{"compound": "GaAl2N3", "space_group": "Cmc21", "system": "face: (0 1 0)", "method": "a search for surface states (r2SCAN)", "theoretical total extent of surface states into the band gap [eV]": 1.10, "theoretical energy by which filled surface states extend into the bandgap [eV]": 0.34, "theoretical extent of unoccupied surface states into the band gap [eV]": 0.77}
{"compound": "monoclinic WO3", "space_group": "No. 14", "method": "r2SCAN with spin-orbit coupling", "r²SCAN band gap including spin–orbit coupling [eV]": 1.96, "measured": "band gap = 2.6 eV (n-type)"}
{"compound": "D022-TiGa3", "space_group": "I4/mmm", "system": "no spin", "method": "r²SCAN", "E_form [eV/atom]": -0.4}
{"compound": "Sn2GeSi", "space_group": "No. 122", "method": "HSE", "theoretical lowest direct bandgap [eV]": 0.59}
{"compound": "MgIrF6", "space_group": "R-3", "method": "HSE", "theoretical lowest direct bandgap [eV]": 2.19}
{"compound": "Hf3NiGe3 (hafnium nickel germanide)", "space_group": "No. 12", "system": "(001) surface", "method": "the study of adsorption in HSE06+D4 (starting from r2SCAN's structures)", "S adsorption energy (HSE06+D4) [eV]": -2.42}
{"compound": "Nb2C (niobium carbide)", "space_group": "No. 164", "system": "anion: C", "method": "r²SCAN", "reaction energy for hydrolysis to CH4 [eV per H₂O]": -1.38}
{"compound": "SrZn2O3 (strontium zinc oxide)", "space_group": "No. 71", "method": "a hybrid's calculation of manganese's light (HSE06 ΔSCF on r2SCAN+U's structure, scaled to measurement)", "Mn²⁺ emission energy [eV]": 1.578}
{"compound": "La2W3O12 (lanthanum tungsten oxide)", "space_group": "No. 60", "method": "r²SCAN", "V/N [Å³/atom]": 24}
{"compound": "AgCdGaTe3 (silver cadmium gallium telluride)", "space_group": "No. 8", "method": "HSE", "magnetic moment [Bohr magnetons per atom]": 0.0}
{"compound": "Mn11Sb8 (manganese antimonide)", "space_group": "No. 62", "system": "(100) surface", "method": "RPBE", "DFT-RPBE adsorption energy E_ads of H [eV]": -0.56, "DFT-RPBE adsorption energy E_ads of S [eV]": -2.26, "RPBE adsorption energy of H relative to that of S [eV]": 1.70}
{"compound": "SrAu2Ge2 (strontium gold germanide)", "space_group": "No. 139", "method": "r²SCAN", "V/N [Å³/atom]": 21, "measured": "volume = 21.05 Å³/atom (diffraction)"}
{"compound": "Ni4Al", "space_group": "P4/mmm", "system": "elements: metals", "method": "r²SCAN", "lowest antisite pair formation energy [eV]": 0.17}
{"compound": "spinel Mg2GeO4", "method": "DD-r2SCANH with spin-orbit coupling", "theoretical E_g [eV]": 7.1, "measured": "Mg2GeO4 (spinel, Fd-3m): optical gap = 5.1 eV (film, spectroscopic ellipsometry)"}
{"compound": "Sc2AsS", "space_group": "R-3m", "method": "GGA-PBEsol", "magnetic moment [Bohr magnetons per atom]": 0.0}
{"compound": "BaMg2O3 (barium magnesium oxide)", "space_group": "No. 164", "system": "(01-11) surface", "method": "r²SCAN", "specific surface energy [J/m2]": 0.2}